DFT results

r²SCAN run on YAgS2 (space group C2/m) finished: lattice constant a = 14.90 Å, lattice constant b = 4.028 Å, lattice constant c = 6.969 Å, density = 4.634 g/cm³, mean distance to the nearest neighbour = 2.569 Å, β of the conventional cell = 116.6 °
PBEsol run on Fe4Ga (space group I4/m) finished: volume = 11.7 Å³/atom
PBEsol run on C11b AlCr₂, +2% uniaxial strain along [100], other dimensions held finished: density of states within about 0.2 eV of the Fermi level = 0.864 states/eV per atom, mean Fermi velocity = 2.692 10⁵ m/s, energy relative to the unstrained cell = 5.338 meV/atom, uniaxial stress, positive in tension = 6.822 GPa
mBEEF run on Cu₄IrMo (space group F-43m) finished: density of states within about 0.2 eV of the Fermi level = 0.688 states/eV per atom
HSEsol run on C₂SiTi₃ (space group P6₃/mmc), +2% biaxial strain in the (10-10) plane finished: density of states within about 0.4 eV of the Fermi level = 0.252 states/eV per atom, energy relative to the unstrained cell = 13.23 meV/atom, mean in-plane stress, positive in tension = 8.895 GPa
PBEsol run on Gd₃NbO₇ (space group C222₁) finished: lattice constant a = 7.549 Å, lattice constant b = 10.55 Å, lattice constant c = 7.478 Å, density = 7.545 g/cm³, mean distance to the nearest neighbour = 2.103 Å, shortest distance from Nb to its first shell of neighbours = 1.915 Å
PBEsol run on Co₃Sc₂Si (space group P6₃/mmc) (remark: doubtful: two programs disagree under PBEsol) finished: density of states within about 0.4 eV of the Fermi level = 0.979 states/eV per atom
PBEsol run on Ba₃BiNa₃Sb₂ (space group P-62m), +3.6% shear strain between [11-20] and [0001] finished: mean electron effective mass = 0.17 m_e
PBEsol run on Mn3STe2 (space group P3m1) finished: volume = 26.8 Å³/atom
PBEsol run on Ni3HgAlGa (space group Pmmm) finished: theoretical band gap = 0.00 eV
LDA run on HfSn2PtS8 (space group P2/m) (remark: doubtful: it includes the strain energy of another functional's geometry) finished: formation energy = -0.77 eV/atom
r²SCAN run on CdMgSe₂ (space group P3m1) finished: density = 4.439 g/cm³, mean distance to the nearest neighbour = 2.599 Å, lattice constant a = 4.279 Å, lattice constant c = 27.80 Å, mean distance from the Mg site to its 4 nearest neighbours = 2.586 Å
PBEsol run on CrPd₂Zn₆ (space group C2/m) finished: mean distance from the Zn site to its 12 nearest neighbours = 2.705 Å
SCAN run on BaNaP (space group F-43m) finished: volume = 32.9 Å³/atom; vs expt.: BaNaP (P-62m): volume 28.37 Å³/atom (diffraction)
PBEsol run on Y3AuIn5 (space group P-62m) finished: density of states within about 0.2 eV of the Fermi level = 0.451 states/eV per atom, shear modulus (Hill average) = 37.28 GPa, Young's modulus (Hill average) = 95.50 GPa, elastic constant C11 = 109.8 GPa, elastic constant C12 = 57.15 GPa, elastic constant C13 = 50.56 GPa
r²SCAN run on BaCuPTe4 (space group I-4) finished: density = 4.774 g/cm³, mean distance to the nearest neighbour = 2.655 Å, lattice constant a = 7.857 Å, lattice constant c = 8.365 Å, mean distance from the Te site to its 2 nearest neighbours = 2.518 Å
RS-DDH run on C₆H₁₄N₄O₄Te₂ (space group P-1) finished: theoretical smallest direct gap = 3.961 eV
PET-OMat-S (machine-learned potential) run on S₂Se₂TeZn₅ (space group R3m) finished: lowest optical phonon at the zone centre (negative if imaginary) = -76.65 cm⁻¹
vdW-DF2 run on Mg6Te5Se (space group C2/m) (remark: doubtful) finished: hole mass (harmonic mean over directions) = 0.635 m_e
MACE-MPA-0 (machine-learned potential) run on PtS₄Ta₃Te₄ (space group R3m) finished: volume = 24.2 Å³/atom
LAK run on PbWF6 (space group I4/m) finished: theoretical band gap = 0.00 eV
PET-OMat-S (machine-learned potential) run on AlCuY₂ (space group P4/mmm) finished: shear modulus (Hill average) = 32.52 GPa, Young's modulus (Hill average) = 83.35 GPa, elastic constant C11 = 87.96 GPa, elastic constant C12 = 46.50 GPa, elastic constant C13 = 53.35 GPa, elastic constant C33 = 91.36 GPa
r²SCAN run on Cu₃FrS₂ (space group P-3m1) finished: elastic constant C13 = 19.41 GPa, elastic constant C33 = 22.55 GPa, elastic constant C44 = 15.01 GPa, Poisson's ratio (Hill average) = 0.339, longitudinal speed of sound in a polycrystal = 2.694 km/s, transverse speed of sound in a polycrystal = 1.329 km/s
PBEsol run on AlGaP₂ (space group P3m1), +1% biaxial strain in the (0001) plane finished: strain normal to the (0001) plane = -0.441 %
DD-r²SCANH run on BLiSe₂ (space group I-42d), -0.5% uniaxial strain along [001] finished: theoretical smallest direct gap = 3.275 eV, median energy of the optical transitions = 7.331 eV
vdW-DF2 run on epsilon-triiron nitride, spins up-down-up-down finished: net magnetic moment = 0.00 μB/atom; vs expt.: Fe3N (ε, P6322): saturation moment per atom 1.49 μB (298 K)
PBEsol run on RbSe₄TlY₂ (space group P-6m2) finished: volume = 28.7 Å³/atom
r²SCAN run on Cu5AuSn2 (space group Amm2), -1.5% biaxial strain in the (001) plane finished: longest distance from Sn to its first shell of neighbours = 3.050 Å, strain normal to the (001) plane = 2.278 %
SG4 run on AlCu₂GaSe₄ (space group Aem2), +3.6% biaxial strain in the (001) plane finished: energy relative to the unstrained cell = 11.90 meV/atom, mean in-plane stress, positive in tension = 2.425 GPa
MS1 run on Cu₃MnZn₄ (space group P4/mmm), +0.75% biaxial strain in the (100) plane finished: theoretical band gap = 0.00 eV
PET-OMAD-S+D3(BJ) (machine-learned potential) run on AlGaN₂ (space group C2/m) finished: bulk modulus = 134 GPa
r²SCAN run on LaPdSiZn₂ (space group Imm2) finished: volume = 18.8 Å³/atom